DFT results

With DFT (PBEsol), we obtain for PZT 50/50 in Pmm2 ([100] axis strained uniaxially by +1.5%) a volume of 13.6 A^3/atom.

Calculations on GeWO5 in I4mm (at 6 GPa) with PET-MAD-S 1.6 (machine-learned potential) yield a volume of 15.3 A^3/atom.

Calculations on mercurous bromide in I4/mmm with r2SCAN+D3(BJ) yield a volume of 30.4 A^3/atom. When it is measured, the volume is 30.00 Å³/atom (diffraction).

With DFT (PBEsol), we obtain for ScInN2 in R-3m (at 2 GPa) a volume of 11.7 A^3/atom.

With DFT (r2SCAN), we obtain for hafnium diselenide in P2_1/c a volume of 23.3 A^3/atom.

Calculations on Na2HfMoO6 in R3 with PET-OMAD-S (machine-learned potential) yield a volume of 11.9 A^3/atom.

Calculations on manganese titanate-I ((0001) biaxial strain, ε = -1.5%) with rigid-ion Morse (force field) yield a volume of 11.0 A^3/atom. Experimentally, unstrained MnTiO3 (R-3) has a volume of 10.89 Å³/atom (diffraction).

Calculations on TiWO5 in Pmn2_1 with DFT-LDA yield a volume of 12.8 A^3/atom.